DFT results

Q: What does PBEsol give for Ti2CdN (Cmcm) (remark: without LO-TO splitting)?
A: The highest phonon wavenumber at q = 0 (without LO–TO splitting) is 629 cm^-1.

Q: What does HSE06 give for VIr2Zn (No. 123) (at 4 GPa) (remark: without LO-TO splitting)?
A: The highest phonon wavenumber at q = 0 (without LO–TO splitting) is 311 cm^-1.

Task: estimate the r2SCAN result for Ti2Co (No. 140) (on the lattice of Zr2Co) (remark: without LO-TO splitting).
Answer: highest phonon wavenumber at q = 0 (without LO–TO splitting) 216 cm^-1

Q: What does PET-OMat-S (machine-learned potential) give for Pt2AgGa2 (No. 164) (on the lattice of Pt2ZnGa2) (remark: without LO-TO splitting)?
A: The highest phonon wavenumber at q = 0 (without LO–TO splitting) is 208 cm^-1.

Task: estimate the PBEsol result for TiAg2Al3 (No. 6) (remark: without LO-TO splitting).
Answer: highest phonon wavenumber at q = 0 (without LO–TO splitting) 362 cm^-1

Q: What does PBEsol give for LaRuAs2 (No. 166) (remark: without LO-TO splitting)?
A: The highest phonon wavenumber at q = 0 (without LO–TO splitting) is 226 cm^-1.

Task: estimate the r2SCAN result for ScCuSi (No. 194) (+1.6% biaxial strain in the (0001) plane) (remark: without LO-TO splitting).
Answer: highest phonon wavenumber at q = 0 (without LO–TO splitting) 341 cm^-1

Task: estimate the r2SCAN result for silver zinc phosphate (AgZnPO4) (No. 82) (+1.6% biaxial strain in the (001) plane, other dimensions held) (remark: without LO-TO splitting).
Answer: highest phonon wavenumber at q = 0 (without LO–TO splitting) 1004 cm^-1

Q: What does r2SCAN give for CdRhPdZn (No. 216) (on the lattice of MgRhPdZn) (remark: without LO-TO splitting)?
A: The highest phonon wavenumber at q = 0 (without LO–TO splitting) is 226 cm^-1.

Q: What does PET-OMAD-S (machine-learned potential) give for ordered Cd0.4Hg0.4Zn0.2S (No. 160) (+0.75% biaxial strain in the (0001) plane) (remark: without LO-TO splitting)?
A: The highest phonon wavenumber at q = 0 (without LO–TO splitting) is 316 cm^-1.

Task: estimate the PBEsol result for C49 zirconium disilicide (-3% biaxial strain in the (001) plane, other dimensions held) (remark: without LO-TO splitting).
Answer: highest phonon wavenumber at q = 0 (without LO–TO splitting) 471 cm^-1

Task: estimate the PET-OMat-S (machine-learned potential) result for NbCu2 (No. 71) (on the lattice of NbNi2) (remark: without LO-TO splitting).
Answer: highest phonon wavenumber at q = 0 (without LO–TO splitting) 286 cm^-1

Q: What does r2SCAN give for BaAu2Sn2 (No. 139) (+3% shear strain between [110] and [001]) (remark: without LO-TO splitting)?
A: The highest phonon wavenumber at q = 0 (without LO–TO splitting) is 136 cm^-1.

Q: What does PBEsol give for Zr3RuAl3Sn2 (No. 189) (remark: without LO-TO splitting)?
A: The highest phonon wavenumber at q = 0 (without LO–TO splitting) is 364 cm^-1.

Q: What does r2SCAN give for Cd4MgZnSe5Te (No. 8) (-3% biaxial strain in the (001) plane, other dimensions held) (remark: without LO-TO splitting)?
A: The highest phonon wavenumber at q = 0 (without LO–TO splitting) is 325 cm^-1.

In experiments on MoP (P-6m2), the highest zone-centre phonon is 409 cm⁻¹ (single crystal, Raman at room temperature).
Q: What does r2SCAN give for molybdenum phosphide (MoP) (No. 62) (remark: without LO-TO splitting)?
A: The highest phonon wavenumber at q = 0 (without LO–TO splitting) is 409 cm^-1.